Calculated properties

barium indium telluride BaIn$_2$Te$_2$ in R$\bar{3}$m / optB86b-vdW / volume: 36.4 Å³ per atom
Ba$_2$GaSbO$_6$ in Fm$\bar{3}$m / HSE06 hybrid DFT / volume: 13.0 Å³ per atom
intermetallic BaFe$_2$Co in Cmcm / r2SCAN meta-GGA / volume: 23.3 Å³ per atom
LiAgF4 in Cmc21 / r2SCAN+rVV10 / volume: 12.1 Å³ per atom
Ta in Im$\bar{3}$m / r2SCAN meta-GGA / volume: 18.1 Å³ per atom [observed: volume 18.06 Å³/atom (diffraction)]
ramsdellite TiO2 in Pnma / r2SCAN meta-GGA / volume: 11.3 Å³ per atom [observed: volume 11.43 Å³/atom (diffraction)]
MnFe$_2$VSb(PO$_4$)$_6$ in R3 / r2SCAN+U / volume: 12.5 Å³ per atom
tantalum vanadium oxide TaVO$_4$ in I4$_1$md / r2SCAN+U / volume: 11.1 Å³ per atom